Calculated properties

Q: What does r²SCAN give for TiTa3Nb2C3 (space group Cm)?
A: The theoretical electronic band gap is 0.00 eV.

Task: estimate the GW (G0W0 from PBEsol) result for C (space group Fd-3m).
Answer: theoretical electronic band gap 5.43 eV
In the lab, it shows a band gap of 5.47 eV (diamond, 300 K).

Q: What does HSE06@PBE give for ordered ZnS0.5Se0.5 (space group P3m1) (+1% biaxial strain in the (0001) plane, other dimensions held)?
A: The theoretical electronic band gap is 2.34 eV.

Task: estimate the HSE06@PBE result for a 2D form of GeSb2Se2Te2 (remark: doubtful: the step to a band edge, which was taken from another method's bands, may not hold here).
Answer: theoretical electronic band gap 0.95 eV

Task: estimate the GGA-PBE result for zinc blende GaAs (-1% biaxial strain in the (110) plane).
Answer: theoretical electronic band gap 0.55 eV
Experimentally, unstrained GaAs (zincblende, F-43m) has a band gap of 1.42 eV (300 K, spectroscopic ellipsometry).

Task: estimate the LDA result for ScIn3Ga2As6 (space group Cm) (remark: doubtful: the gap is so narrow that the bands may be crossed or inverted).
Answer: theoretical electronic band gap 0.07 eV

Task: estimate the GGA-PBE result for GeSi2O6 (space group C2) (+2% uniaxial strain along [001], other dimensions held).
Answer: theoretical electronic band gap 4.85 eV

Q: What does HSE give for a 2D form of BAs?
A: The theoretical electronic band gap is 1.18 eV.

Task: estimate the GGA-PBE result for MnSnSe3 (space group R3) (+1% uniaxial strain along [0001]).
Answer: theoretical electronic band gap 0.00 eV

Task: estimate the LDA+SOC result for 1T-PtTe2 (+3% uniaxial strain along [0001]).
Answer: theoretical electronic band gap 0.00 eV
In experiments on PtTe2 (1T monolayer, P-3m1), the band gap is 0.51 eV (monolayer, film, scanning tunneling spectroscopy).

Task: estimate the LDA result for ordered Hf0.5Zr0.5N (space group P-6m2) (+0.75% biaxial strain in the (10-10) plane).
Answer: theoretical electronic band gap 0.00 eV

Q: What does HSE06@PBE give for SiGe2N4 (space group P2_1/m) (+3% shear strain between [001] and [010])?
A: The theoretical electronic band gap is 4.10 eV.

Q: What does PBE0 give for altaite (PbTe) (-2.4% uniaxial strain along [001])?
A: The theoretical electronic band gap is 1.61 eV.
When unstrained PbTe (Fm-3m) is measured, the band gap is 0.29 eV (bulk).

Q: What does GLLB-SC give for RbAgO (space group I4/mmm) (-0.5% biaxial strain in the (100) plane)?
A: The theoretical electronic band gap is 3.62 eV.

Q: What does PBE+U give for TiSi3O8 (space group Cmmm) (on the lattice of SnSi3O8)?
A: The theoretical electronic band gap is 2.17 eV.

Task: estimate the GGA-PBEsol result for CuZn2GaSe4 (space group I-42m) (on the lattice of CuCd2GaSe4).
Answer: theoretical electronic band gap 0.00 eV

Q: What does GLLB-SC give for Sn3GeSi2N8 (space group Pm)?
A: The theoretical electronic band gap is 2.35 eV.

Task: estimate the LDA result for W3MoS2Se6 (space group P3m1) (+1.6% biaxial strain in the (0001) plane, other dimensions held).
Answer: theoretical electronic band gap 0.29 eV

Q: What does vdW-DF-cx give for AlBP2 (space group P-6m2) (remark: doubtful: the gap is so narrow that the bands may be crossed or inverted)?
A: The theoretical electronic band gap is 0.06 eV.

Q: What does PBE+D4 give for Li6MgCl8 (space group Fm-3m) (-0.75% biaxial strain in the (110) plane)?
A: The theoretical electronic band gap is 6.40 eV.

Task: estimate the r2SCAN+D3(BJ) result for In4TeSe2S (space group P3m1).
Answer: theoretical electronic band gap 0.50 eV

Q: What does GGA-PBE give for Ta2MoC3 (space group I4/mmm) (-1% uniaxial strain along [100])?
A: The theoretical electronic band gap is 0.00 eV.

Task: estimate the HSE06@PBE result for YAlSe3 (space group P63/mmc).
Answer: theoretical electronic band gap 0.98 eV

Q: What does GGA-PBE give for SrBeTiPb2 (space group P4/nmm) (-1.5% biaxial strain in the (001) plane)?
A: The theoretical electronic band gap is 0.00 eV.

Task: estimate the GGA-PBEsol result for zinc-blende SiGe (space group F-43m).
Answer: theoretical electronic band gap 0.51 eV
When Si0.5Ge0.5 (alloy, amorphous) is measured, the optical gap is 1.45 eV (film, hydrogenated a-Si,Ge:H, about 50 at.% Ge, glow discharge, Tauc plot).

Q: What does LDA give for MgGeN2 (space group R-3m) (+2% biaxial strain in the (0001) plane, other dimensions held)?
A: The theoretical electronic band gap is 1.99 eV.
Experiment gives MgGeN2 (Pna21) a band gap of 4.28 eV (film, optical transmittance).

Q: What does LDA give for Sc2InN3 (space group P-3m1) (+1% biaxial strain in the (0001) plane)?
A: The theoretical electronic band gap is 1.00 eV.

Q: What does HSE give for Hg2ZnS2Se (space group P3m1) (on the lattice of Cd2ZnS2Se)?
A: The theoretical electronic band gap is 0.49 eV.

Q: What does HSE06@PBE give for MgZn2S3 (space group P3m1)?
A: The theoretical electronic band gap is 3.52 eV.

Q: What does HSE06@PBE give for MgHgZn2S4 (space group P3m1) (+2.4% biaxial strain in the (0001) plane)?
A: The theoretical electronic band gap is 1.87 eV.

Q: What does HSE06@PBE give for ordered In0.75Ga0.25S (space group Cm)?
A: The theoretical electronic band gap is 1.56 eV.

Task: estimate the r2SCAN+rVV10 result for TaCo (space group P-6m2).
Answer: theoretical electronic band gap 0.00 eV